Formula  Space group  Functional  V/N [A^3/atom]  measured
proustite (silver thioarsenite)  -  GGA-PBE  23  volume = 20.85 Å³/atom (63 K, diffraction)
yttrium oxyhydroxide (YO(OH))  P21/m  r2SCAN+rVV10  11  -
NaVN2  P41212  GGA-PBE  14  -
Mg3Zn3As4  P3m1  r2SCAN+rVV10  19  -
P8S19  R3  r2SCAN+D4  26  -
TbAg2In  Fm-3m  GGA-PBE  22  volume = 20.84 Å³/atom (diffraction)
Li2MnN2  I-42d  r²SCAN  10  -
CsMnF4  P4/mbm  GGA-PBE  18  CsMnF4 (P4/nmm): volume = 16.66 Å³/atom (diffraction)